[r²SCAN] Li3GaN2 (Ia-3), -2% biaxial strain in the (110) plane: theoretical minimum direct band gap = 3.113 eV [lab value: unstrained Li3GaN2 (Ia-3): optical gap 4.15 eV (optical absorbance)]
[MS0] C2H6Hg (P21/c), P = 0.5 GPa: theoretical minimum direct band gap = 4.614 eV
[SCAN] YPS (Fd-3m), under uniaxial strain of +0.5% in the [110] direction: theoretical minimum direct band gap = 5.641 eV
[evGW0@r2SCAN] ZnCdMgSe3 (P63mc), P = 6 GPa: theoretical minimum direct band gap = 2.713 eV, optical transition energy (median) = 7.315 eV
[vdW-DF3-opt2] Cu3KRb2P2 (R-3m): theoretical minimum direct band gap = 1.339 eV
[r2SCANh] Bi2O2S (Pnnm): theoretical minimum direct band gap = 2.161 eV
[HSE06] TiAg2BaSSe3 (Cm): theoretical minimum direct band gap = 1.200 eV, optical transition energy (median) = 4.721 eV
[GW (G0W0@r2SCAN)] HfSSe (P63mc), under uniaxial strain of +1.5% in the [1-100] direction: theoretical minimum direct band gap = 2.559 eV
[HSE06+D3] TiHfS3Se (Cm), [001]–[010] shear strain: +5.4%: theoretical minimum direct band gap = 0.917 eV, strain energy E_s = 11.53 meV atom⁻¹, shear stress component = 3.103 GPa
[GW (G0W0@r2SCAN)] ruthenium tetraoxide (C2/c), P = 6 GPa: theoretical minimum direct band gap = 4.135 eV
[HSE06+D3(BJ)] C20H8N2S4 (P21), at 1.5 GPa: theoretical minimum direct band gap = 2.442 eV
[HSE06] AlY3La4O12 (P-1), -1.2% equibiaxial strain in (100): theoretical minimum direct band gap = 6.064 eV
[HSE06] CuCd2InSe4 (I-42m): theoretical minimum direct band gap = 1.069 eV [lab value: CuCd2InSe4 (alloy, F-43m): band gap 1.05 eV]
[r2SCAN+rVV10] MoW3Se7Te (P3m1): theoretical minimum direct band gap = 1.223 eV
[PBEsol0] AlIn3As2Sb2 (P3m1): theoretical minimum direct band gap = 0.441 eV
[LDA] Pt3NiO8 (P-3m1), +2.25% equibiaxial strain in (0001): theoretical minimum direct band gap = 0.659 eV